Simulation summary

* orthorhombic niobium pentoxide (Pbam, #55): DFT (PBEsol) formation energy -2.6 eV/atom; vs expt.: Nb2O5 (phase not stated): formation enthalpy = -455.2 kcal/mol, or -2.82 eV/atom (298 K, combustion calorimetry)
* D023 hafnium trialuminide, -2% uniaxial strain along [001]: DFT (PBEsol) volume 17 Å³/atom
* 3C-silicon carbide (F4̄3m, #216), at 6 GPa: PBEsol+D3(BJ) (remark: without LO-TO splitting) highest zone-center phonon frequency 827 cm-1; vs expt.: SiC (3C (zinc blende), F-43m) at ambient pressure: highest zone-centre phonon = 797.5 cm⁻¹ (292 K, FTIR reflectance)
* Cs2S3 (Cmc21), +3.6% shear strain between [010] and [001]: r2SCAN+rVV10 calculated band gap 1.7 eV
* orthorhombic Y₃FeB₇ (Cmcm, #63): DFT (PBE) lattice constant a 3.413 Å, lattice constant b 15.70 Å, lattice constant c 9.297 Å; vs expt.: a = 3.423, b = 15.859, c = 9.396 Å (diffraction, on the paper's own axes)
* orthorhombic In₈SeSTe₆ (Cmm2, #35), +3% uniaxial strain along [010]: DFT (PBE) longest distance from Te to its first shell of neighbours 2.861 Å, mean transverse strain -0.568 %
* orthorhombic InNa₃S₂ (Pmmm, #47): DFT-LDA (remark: without LO-TO splitting) highest zone-center phonon frequency 362 cm-1
* trigonal ReSSe (P3̄m1, #164), -1% biaxial strain in the (0001) plane: PBE+D3(BJ) strain normal to the (0001) plane 0.982 %